First-principles data

Crystal  Symmetry  System  Functional  Remark  net magnetic moment μ [μB per atom]  measured
Co2FeAl  Fm-3m  +1.5% uniaxial strain along [111]  PBEsol  -  1.2  unstrained Co2FeAl (L2_1 Heusler, partly disordered, Fm-3m): saturation moment per atom 1.323 μB (SQUID magnetometry)
Ti₂AuAg₃  P4mm  -  HSEsol  -  0.2  -
L12 FePt₃  Pm3̄m  (001) biaxial strain, ε = +0.8%  PBEsol  not the ground state  1.1  unstrained FePt3 (disordered fcc, Fm-3m): saturation moment per atom 1 μB (disordered by cold working, low temperature)
MnPtO4  P-1  -  vdW-DF-cx  -  0.0  -
Zr₂VW  R3̄m  -  rev-vdW-DF2  -  0.0  -
Cu₃NCl₂I  Pm  -  PBEsol+SOC  -  0.1  -
CaRuO₄  I4₁/a  +1% (001) biaxial strain, out-of-plane dimension fixed  vdW-DF-cx  -  0.0  -
FeGa₂Te₄  P4̄2m  uniaxial strain ε = -2.4% along [001]  r2SCAN  not the ground state  0.6  -
ScSbNi₂O₆  R3  (112̄0) biaxial strain, ε = -0.5%  vdW-DF2  not the ground state  0.4  -
Mn₂FeGe  F4̄3m  -  r2SCAN  -  2.0  -
CoPdAgIn  Pmmm  applied [001]–[010] shear of +1.5%  r2SCAN  -  0.4  -
L21 TaCo₂Al  -  (001) biaxial strain, ε = -2.25%  LDA  -  0.2  unstrained TaCo2Al (L2_1, Fm-3m): saturation moment per atom 0.375 μB
AlB2-type CrB₂  -  -  r2SCAN  -  0.7  -
CrFe₂ZnN  P4/mmm  -  PBEsol  -  0.6  -
HfCoPt₂  P4/mmm  -  r2SCAN  -  0.2  -
MnFeO₂  P4/mmm  -  rVV10+SOC  -  1.7  -